{"formula": "orthorhombic AlInSc3N5", "sg": "Imm2", "xc": "PET-OMat-S (machine-learned potential)", "average volume per atom [Å³ per atom]": 11.3}
{"formula": "hexagonal Mn5Ge3", "sg": "P63/mcm", "xc": "PBEsol", "computed bandgap [eV]": 0.00, "expt.": "band gap = 0 eV (metallic, no gap)"}